* Ag1 Cu1 In2 S4 in I$\bar{4}$: GW (G0W0 from r2SCAN) calculated least direct gap 1.15 eV, calculated band gap with spin-orbit coupling 1.14 eV, calculated least direct gap with spin-orbit coupling 1.14 eV
* Ga1 Ir1 Ru1 Zr1 in F$\bar{4}$3m: GW (G0W0 from HSE06) calculated least direct gap 0.13 eV
* NiRhF6 in R-3: GW (G0W0 from r2SCAN) calculated least direct gap 0.85 eV, quasiparticle weight at valence top 0.47, quasiparticle weight at conduction bottom 0.45
* skutterudite iridium triantimonide, structure relaxed at the r²SCAN level: G0W0 from r2SCAN calculated least direct gap 0.51 eV
* Bi1 Cu2 Np1 O2 S2 in P4mm: r2SCAN calculated least direct gap 0.23 eV
* Ga1 In1 O6 Zn3 in R3m: GW (G0W0 from r2SCAN) calculated least direct gap 3.47 eV, calculated band gap with spin-orbit coupling 3.45 eV, calculated least direct gap with spin-orbit coupling 3.45 eV; vs measured: Ga1 In1 O6 Zn3 (amorphous): optical gap 2.95 eV (298 K, nominal target composition, film Zn content differs, Tauc plot)
* Br4 I3 K8 in C2/m: HSE06 calculated least direct gap 0.86 eV, calculated band gap with spin-orbit coupling 0.56 eV
* Cu2Ga2TeSe3 in C2: GW (G0W0 from r2SCAN) calculated least direct gap 1.28 eV, calculated band gap with spin-orbit coupling 1.23 eV, calculated least direct gap with spin-orbit coupling 1.23 eV
* Ba2 O11 Te2 V2 in P2$_{1}$/m, structure relaxed at the r²SCAN level: G0W0 from r2SCAN, plus r2SCAN's shift by spin-orbit coupling calculated least direct gap 5.19 eV
* Mo2 O7 Zn1 in P2$_{1}$: GW (G0W0 from r2SCAN) calculated least direct gap 5.85 eV, quasiparticle weight at valence top 0.74, quasiparticle weight at conduction bottom 0.78, calculated band gap with spin-orbit coupling 5.80 eV, calculated least direct gap with spin-orbit coupling 5.84 eV
* RbNaBiF6 in P-31c: HSE06 calculated least direct gap 1.58 eV, calculated band gap with spin-orbit coupling 1.53 eV
* spinel zinc cobaltite, at the r2SCAN+U geometry: G0W0 from r2SCAN calculated least direct gap 2.60 eV; vs measured: ZnCo2O4 (Fd-3m): band gap 1.3 eV (film, x-ray photoemission and absorption with optical spectroscopy)
* Cs1 Np2 S5 in Immm: r2SCAN+rVV10 calculated least direct gap 0.32 eV
* sulvanite Cu3VS4 in P-43m, on the r2SCAN structure: G0W0 from r2SCAN calculated least direct gap 2.25 eV
* Ce3 Rb3 Se8 U1 in R$\bar{3}$m: r2SCAN+rVV10 calculated least direct gap 0.28 eV
* Mg2 Ni1 O4 in Imma: GW (G0W0 from r2SCAN) calculated least direct gap 2.25 eV
* chalcopyrite CuGaS2 in I-42d, on the r2SCAN structure: G0W0 from r2SCAN calculated least direct gap 2.16 eV; vs measured: band gap 2.33 eV
* cobalt diphosphide in P2$_{1}$/c, structure relaxed at the r²SCAN level: G0W0 from r2SCAN calculated least direct gap 0.80 eV; vs measured: band gap 0.34 eV (powder, temperature dependence of resistivity)
* F6 Fe1 Sr1 in R$\bar{3}$m: HSE06 calculated least direct gap 1.03 eV
* I3 K1 O13 V2 in Ima2, structure relaxed at the r²SCAN level: evGW0 calculated least direct gap 3.53 eV
* Cr1 F2 O2 in C2/m: HSE06 calculated least direct gap 2.75 eV
* Ba5 Ge2 Sb1 in I4/mcm: HSE06 calculated least direct gap 0.22 eV, calculated band gap with spin-orbit coupling 0.22 eV
* Cd1 O4 Zn3 in Pmn2$_{1}$: GW (G0W0 from r2SCAN) calculated least direct gap 2.36 eV, calculated band gap with spin-orbit coupling 2.34 eV, calculated least direct gap with spin-orbit coupling 2.34 eV; vs measured: Cd1 O4 Zn3 (alloy, P63mc): band gap 2.46 eV (film, near-band-edge luminescence)
* Cu2 Ga1 O4 Sc1 in P$\bar{3}$m1: GW (G0W0 from r2SCAN) calculated least direct gap 3.50 eV, calculated band gap with spin-orbit coupling 2.54 eV, calculated least direct gap with spin-orbit coupling 3.45 eV